According to r2SCAN, monoclinic Ca$_{2}$LaBiO$_{6}$ (space group #12) (keeping the Ca$_{2}$LaNbO$_{6}$ lattice) has a lowest ω$_{opt}$(Γ) (< 0 if imaginary) of -84.33 cm-1, an average ε$_{∞}$ of 4.144 and an isotropically averaged refractive index n(λ → ∞) of 2.036.
According to HISS, monoclinic SrGe$_{4}$O$_{9}$ (space group #5) has an incompressibility of 134 GPa.
At the PBEsol level, orthorhombic CdZnSe$_{2}$ (space group #31) shows a volume per atom of 25 Å3/atom.
At the PBEsol level, rhombohedral ZnSiSe$_{3}$ (space group #148) shows a formation energy of -0.4 eV atom⁻¹.
According to SevenNet-l3i5 (machine-learned potential), monoclinic Cs$_{2}$Rb$_{4}$OTe$_{2}$ (space group #12) has a volume per atom of 40 Å3/atom.
According to MEAM (force field), rhombohedral MoPd$_{4}$ (space group #166) (biaxially strained by +1.5% in the (0001) plane) has an energy relative to the unstrained structure of 5.166 meV per atom and a mean in-plane stress σ$_{∥}$ (positive = tensile) of 3.549 GPa.
According to HSE06, tetragonal CuCd$_{2}$GaTe$_{4}$ (space group #82) has a D$_{calc}$ of 5.765 g/cm³, an average nearest-neighbour interatomic distance of 2.670 angstrom, a cell length a of 6.327 angstrom, a lattice parameter c of 12.50 angstrom and a mean bond length between the Te site and its 4 nearest neighbours of 2.733 angstrom.
According to PBEsol, trigonal CaAg$_{2}$Te$_{2}$ (space group #164) has a C13 of 36.11 GPa, a C33 of 74.52 GPa, a C44 of 9.97 GPa, a ν$_{VRH}$ of 0.370, a speed of sound (longitudinal, polycrystalline) of 3.282 km s⁻¹ and an aggregate shear-wave velocity V$_{S}$ of 1.493 km s⁻¹.
According to EV93, trigonal Mg$_{5}$Hg$_{3}$S$_{8}$ (space group #156) has an orientationally averaged effective hole mass (harmonic average) of 0.514 m_e.
According to vdW-DF3-opt1, trigonal SrAg$_{2}$S$_{2}$ (space group #164) has a C33 of 99.39 GPa, a C44 of 22.51 GPa, a ν$_{VRH}$ of 0.326, a speed of sound (longitudinal, polycrystalline) of 4.200 km s⁻¹, an aggregate shear-wave velocity V$_{S}$ of 2.133 km s⁻¹ and a Debye temperature Θ$_{D}$ from the average sound velocity of 256.1 K.
At the optB88-vdW level, orthorhombic MoNi (space group #51) shows a volume per atom of 13 Å3/atom.
According to r²SCAN+D3(BJ), WMo3S8 (space group P-6m2) has a calculated smallest direct gap of 1.602 eV.
According to HISS+SOC, TiNbWAl (space group P4mm) has a Debye temperature Θ$_{D}$ from the average sound velocity of 405.0 K.
At the AFQMC level, monoclinic PbSH$_{2}$ (space group #8) shows a cohesive energy E$_{c}$ of 2.893 eV atom⁻¹.
According to PBEsol, tetragonal RuSe$_{2}$ (space group #136) has a volume per atom of 20 Å3/atom. Experimentally, RuSe2 (Pa-3) has a volume of 17.41 Å³/atom (diffraction).
At the MACE-MPA-0 (machine-learned potential) level, orthorhombic NaLi$_{2}$S$_{9}$ (space group #44) (remark: doubtful: it relaxed to a cell whose proportions differ from the given one's by over 8%; without LO-TO splitting) shows a highest phonon wavenumber at q = 0 (without LO–TO splitting) of 479 cm-1.